LaNiRuSi2 (space group I-4m2) (on the lattice of LaNiRuGe2) was studied in DFT (PBEsol), where its density of states within about 0.2 eV of the Fermi level equals 0.585 states/eV per atom, its Drude plasma energy (mean over directions) equals 3.948 eV, its Drude plasma energy (in the basal plane) equals 3.337 eV, its Drude plasma energy (along c) equals 4.950 eV, its resistivity times mean free path, ρλ (mean over directions) equals 15.16 10⁻¹⁶ Ω m² and its resistivity times mean free path, ρλ (in the basal plane) equals 19.97 10⁻¹⁶ Ω m². MgLaNi2P2 (space group P-3m1) (-1% biaxial strain in the (11-20) plane) was studied in MS0, where its volume equals 15.6 Å³/atom. KSc2NbO6 (space group C2/m) was studied in MACE-MPA-0 (machine-learned potential), where its volume equals 13.0 Å³/atom. TiW3CN3 (space group Amm2) was studied in PBEsol+DMFT, where its largest lasting moment of a d shell in the paramagnet equals 0.039 μB, its largest instantaneous moment of a d shell equals 1.457 μB and its mass enhancement of the quasiparticles equals 1.013. Within DFT-LDA, VRh (space group P2/m) (-1% biaxial strain in the (001) plane) is found to have a volume of 12.8 Å³/atom. As measured, unstrained VRh (P4/mmm) has a volume of 13.58 Å³/atom (diffraction). RuSi (space group P4/nmm) (on the lattice of PtSi) was studied in r2SCAN+SOC, where its density of states within about 0.2 eV of the Fermi level equals 0.675 states/eV per atom, its largest spin moment on one atom equals 0.703 μB and its largest orbital moment on one atom, in size equals 0.005 μB. Within DFT (PBEsol), RbY2AgS4 (space group P-6m2) is found to have a lowest optical phonon at the zone centre (negative if imaginary) of -32.11 cm⁻¹, a mean electronic relative permittivity of 6.156, a long-wavelength refractive index (mean over directions) of 2.481 and a birefringence (extraordinary less ordinary index) of -0.204. Within PET-MAD-S 1.6 (machine-learned potential), half-Heusler ZrCoBi (+2% uniaxial strain along [110], other dimensions held) is found to have an energy relative to the unstrained cell of 4.869 meV/atom and a uniaxial stress, positive in tension of 3.903 GPa. GeAlGaO4 (space group Cc) was studied in DFT (PBEsol), where its bulk modulus equals 47 GPa. Rb2AuCl (space group R-3m) was studied in BLYP, where its formation energy equals -1.35 eV/atom. Within PET-OMat-S (machine-learned potential), Sc4IrAg3 (space group P4/mmm) (remark: without LO-TO splitting) is found to have a highest zone-center phonon of 264 cm-1. Within DFT (PBEsol), Ga3AlP3N (space group R3m) is found to have a lowest optical phonon at the zone centre (negative if imaginary) of 65.94 cm⁻¹. Within TM, NaAg2BiBr4Cl2 (space group P1) (remark: doubtful) is found to have a hole mass (harmonic mean over directions) of 1.228 m_e. Within LMBJ, ordered Mg0.75Cd0.25Se (space group R-3m) (on the lattice of Mg3ZnSe4) is found to have a calculated band gap of 2.10 eV. Within DFT (PBEsol), YAgSe2 (space group P-3m1) (remark: doubtful) is found to have a mean electronic relative permittivity of 11.44, a mean lattice thermal conductivity at 300 K of 1.028 W/(m K), a lattice thermal conductivity across the c axis at 300 K of 1.127 W/(m K), a lattice thermal conductivity along the c axis at 300 K of 0.830 W/(m K), a mean lattice thermal conductivity at 300 K with a single isotope of each element of 1.031 W/(m K) and a long-wavelength refractive index (mean over directions) of 3.383. Within DFT-LDA, TaZr2Te6 (space group P-3m1) is found to have a density of states within about 0.2 eV of the Fermi level of 0.491 states/eV per atom. Within HSE06 hybrid DFT, WMoTiC3 (space group P-6) is found to have a lowest optical phonon at the zone centre (negative if imaginary) of 157.0 cm⁻¹. Li2BeSi (space group F-43m) was studied in PET-OMat-S (machine-learned potential), where its volume equals 11.9 Å³/atom. SrAg2GaSn (space group Imm2) was studied in rev-vdW-DF2, where its density of states within about 0.2 eV of the Fermi level equals 0.493 states/eV per atom. Ag2CdThTe4 (space group P2/m) was studied in DFT (PBEsol), where its formation energy equals -0.43 eV/atom. Within DFT (PBEsol), SrPtAs2 (space group P2/m) is found to have a density of states within about 0.2 eV of the Fermi level of 0.118 states/eV per atom, a shear modulus (Hill average) of 30.28 GPa, a Young's modulus (Hill average) of 78.61 GPa, a Poisson's ratio (Hill average) of 0.298, a longitudinal speed of sound in a polycrystal of 3.662 km/s and a transverse speed of sound in a polycrystal of 1.964 km/s. CGe2Pb5 (space group I-42m) was studied in TPSS (remark: doubtful: it includes the strain energy of another functional's geometry), where its formation energy equals 0.65 eV/atom. FrScO2 (space group P63/mmc) was studied in HSE06 hybrid DFT (remark: without LO-TO splitting), where its highest zone-center phonon equals 567 cm-1. La2GaSi (space group Pmc21) was studied in HSEsol+SOC, where its volume equals 26.1 Å³/atom. Within mBEEF, ordered Sc0.75Al0.25N (space group I4/mmm) (+0.5% biaxial strain in the (001) plane) is found to have a volume of 10.9 Å³/atom. ordered InTe0.5S0.5 (space group Pmn21) was studied in r2SCAN meta-GGA (remark: doubtful: it relaxed to a cell whose proportions differ from the given one's by over 8%), where its electron effective mass equals 0.36 m_e. Mg2SiGeO6 (space group C2/m) was studied in MS0, where its energy of mixing from MgSiO3 and MgGeO3 in the Cmcm structure equals 8.562 meV/atom. ScTe (space group P63/mmc) (+1.6% biaxial strain in the (0001) plane, other dimensions held) was studied in r2SCAN+SOC, where its density of states within about 0.2 eV of the Fermi level equals 0.630 states/eV per atom, its energy relative to the unstrained cell equals 5.682 meV/atom and its mean in-plane stress, positive in tension equals 2.154 GPa. Zn2SiO4 phase II (at 9 GPa) was studied in r2SCAN+D3(BJ)-ATM, where its calculated smallest direct gap equals 3.708 eV. Measurements on Zn2SiO4 (willemite, R-3) at ambient pressure find a band gap of 5.4 eV. Sc2TeSe (space group P-6m2) was studied in r2SCAN meta-GGA, where its volume equals 23.1 Å³/atom. Within SevenNet-l3i5 (machine-learned potential), MgCdCo2O4 (space group R3m) (remark: not the ground state) is found to have a shear modulus (Hill average) of 27.42 GPa, a Young's modulus (Hill average) of 76.14 GPa, an elastic constant C11 of 153.4 GPa, an elastic constant C12 of 83.14 GPa, an elastic constant C13 of 87.55 GPa and an elastic constant C33 of 214.7 GPa. Within PET-OMAD-S (machine-learned potential), NbMo3 (space group Immm) is found to have a volume of 15.8 Å³/atom.